- tetragonal TaPd9Ga2 (space group P4/mmm, tetragonal), point defect Hg_Ga, 1 in every 8 substituted: vdW-DF2 (remark: doubtful: it includes the strain energy of another functional's geometry) substitutional energy 1.42 eV
- orthorhombic Mg2Au3Cu (space group Cmmm, orthorhombic): DFT-PBEsol volume per atom 16.1 Å^3/atom
- D03 Fe3Ga (space group Fm-3m, cubic), point defect Cu_Fe (next to 8 Fe), 1 in every 24 substituted: DFT-r2SCAN DOS within ~0.4 eV of EF 0.736 states/eV per atom, spin polarization around the Fermi energy -55.11 %, maximum site-projected spin moment 2.738 μB
- orthorhombic BeZn2S3 (space group Imm2, orthorhombic): MGGAC direction-averaged hole mass mh (harmonic mean) 0.535 m_0
- tetragonal SrRuPF (space group P4/nmm, tetragonal): DFT-PBEsol heat of formation -2.09 eV/atom
- rhombohedral Ti3Ta2Al2C3 (space group R3m, rhombohedral), point defect Sn_Al (next to 6 Al, 3 Ta and 3 Ti), 1 in every 8 substituted: DFT-PBEsol DOS within ~0.4 eV of EF 0.344 states/eV per atom
- monoclinic CuAlTe2 (space group Pm, monoclinic), nanosheet, layer count 2: r2SCAN+D3(BJ) conduction band minimum below the vacuum level 3.31 eV
- rhombohedral ZnAl2SnO6 (space group R3, rhombohedral), point defect Sb_Sn, 1 in every 4 substituted: DFT-HSE06 a 5.035 angstrom, c 13.32 angstrom, average bond length at the dopant site (6 nearest neighbors) 2.108 angstrom, lattice volume change on a per-atom basis 0.396 %
- ilmenite ZnSnO3, point defect Co_Zn, 1 in every 8 substituted: DFT-r2SCAN calculated largest energy gap near the Fermi level 0.838 eV, calculated E_gap (HOMO-LUMO) 0.638 eV [expt.: undoped ZnSnO3 (R-3): optical gap 3.7 eV (at an unstated temperature, by optical absorption)]
- AlPS3Se (space group P1), Cl substituting for S (site 2 of 3), 1 in 18: DFT-r2SCAN calculated largest energy gap near the Fermi level 0.912 eV, calculated E_gap (HOMO-LUMO) 0.912 eV
- rhombohedral SrLa2HfO6 (space group R3, rhombohedral), neutral point defect Vac_Sr, 40-atom cell, chemical potentials of the pure elements: r2SCAN+rVV10 formation enthalpy 9.34 eV
- rhombohedral Mn5Al8 (space group R3m, rhombohedral): PBEsol+DMFT largest screened d-shell local moment in the paramagnetic phase 0.758 μB, maximum equal-time d-shell moment 2.101 μB